DFT results

C4H10Se (space group P1), +1.5% biaxial strain in the (010) plane, other dimensions held by rVV10 -> hole mass (harmonic mean over directions) 5.738 m_e
intermetallic MoRh5 (space group Cmmm) by SevenNet-l3i5 (machine-learned potential) -> lowest optical phonon at the zone centre (negative if imaginary) 85.74 cm⁻¹
intermetallic Y3Fe2Au (space group P4/mmm) by PET-OMat-S (machine-learned potential) -> volume 21.3 Å³/atom
Hg4 Se1 Te4 Zn1 (space group R3m), under uniaxial strain of -0.5% in the [0001] direction by GAM -> uniaxial stress, positive in tension -0.229 GPa
intermetallic CaRh5 (space group P6/mmm) by PET-OMat-S (machine-learned potential) -> volume 17.2 Å³/atom
strontium yttrium silver selenide (SrYAgSe3) (space group Cmcm) by PET-OMAD-S (machine-learned potential) -> volume 24.6 Å³/atom
hafnium cobalt boride (Hf2Co6B) (space group Fm-3m), +1.5% (001) biaxial strain by DFT-PBEsol -> density 11.52 g/cm³, mean distance to the nearest neighbour 2.098 Å, shortest distance from B to its first shell of neighbours 1.931 Å, longest distance from B to its first shell of neighbours 1.957 Å, strain normal to the (001) plane -1.427 %
lutetium manganese selenide (LuMn6Se8) (space group Fm-3m) by DFT (r2SCAN) (remark: not the ground state) -> density of states within about 0.4 eV of the Fermi level 0.234 states/eV per atom, spin polarisation near the Fermi level 36.45 %, shear modulus (Hill average) 9.10 GPa, Young's modulus (Hill average) 25.58 GPa, elastic constant C11 62.87 GPa, elastic constant C12 36.21 GPa
intermetallic TiTaFeIr (space group F-43m) by MACE-MPA-0 (machine-learned potential) -> lowest optical phonon at the zone centre (negative if imaginary) 122.8 cm⁻¹
As1 Bi2 N1 Zn6 (space group Fm-3m) by SCAN -> density of states within about 0.2 eV of the Fermi level 0.370 states/eV per atom
magnesium cadmium cobalt oxide (MgCdCo2O4) (space group Cmmm) by DFT-PBEsol -> formation energy -1.12 eV/atom
monoclinic HfO2, -0.75% (001) biaxial strain by PET-OMAD-S (machine-learned potential) -> volume 11.2 Å³/atom; vs experimental value: unstrained HfO2 (P21/c): volume = 11.53 Å³/atom (diffraction)
SrHOBr (space group P63mc) by HSE12 -> computed band gap 6.16 eV
intermetallic Pt7Ni (space group Fm-3m), under uniaxial strain of -2% in the [111] direction by hybrid DFT (HSE06) -> net magnetic moment 0.47 μB/atom
K2 S3 Si1 (space group C2/m) by PET-MAD-S 1.6 (machine-learned potential) -> volume 27.2 Å³/atom
CdScAu (space group P-62m), on the lattice of MgScAu by DFT-PBEsol -> density of states within about 0.2 eV of the Fermi level 0.761 states/eV per atom
Pt4 S5 Te3 (space group Pm), [100], [010] shear strain component = +3% by rev-vdW-DF2 -> density of states within about 0.4 eV of the Fermi level 0.313 states/eV per atom, energy relative to the unstrained cell 3.361 meV/atom, shear stress 1.733 GPa
YbFe2Ge2 (space group I4/mmm), spins alternating (001) planes by PBEsol+SOC (remark: doubtful) -> density of states within about 0.4 eV of the Fermi level 0.832 states/eV per atom
C12H4Br4Se2S4 (space group P-1) by r2SCAN+rVV10 -> formation energy 0.16 eV/atom
Sn2NiF6 (space group P-3), spins ferromagnetic by r2SCAN+rVV10 -> mean electron effective mass 2.08 m_e
vanadium silicide (V5Si) (space group Cmmm) by DFT-PBEsol -> formation energy -0.28 eV/atom
Mo3 S7 Te1 Zr1 (space group Pm) by optPBE-vdW -> volume 20.7 Å³/atom
AgCrP2S6 (space group P2/c) by HSE12s (remark: not the ground state) -> largest spin moment on one atom 3.121 μB
HfZr3STe7 (space group P3m1) by HSE06+D3(BJ) -> computed band gap 0.00 eV